crystal; space group; system; experimental value; method; average volume per atom [Å³/atom]
Y3Ru2Zn4; C2/m; (001) in-plane biaxial strain of +3%; -; HSE06; 20.1
C4H5N2O3P; P21/c; at 2 GPa; C4H5N2O3P (P21/c) at ambient pressure: volume 10.90 Å³/atom (293 K, diffraction); r2SCAN+D3(BJ); 9.1
Ti2Mo2C3N; R-3m; -; -; PBEsol; 9.9
C16H16N2Se4; P-1; -; -; rVV10; 11.1
C24H16S2; P21/c; at 1.5 GPa; C24H16S2 (P21/c) at ambient pressure: volume 10.14 Å³/atom (293 K, diffraction); r2SCAN+D3(BJ)-ATM; 8.9
Fe2Ga3; P-3m1; -; -; LDA; 13.5
Ba2Sr2Se3Te; I4/mmm; pressure: 2 GPa; -; r2SCAN; 34.3
Ga4AlAsP4; Imm2; -; -; PET-OMAD-S (machine-learned potential); 20.7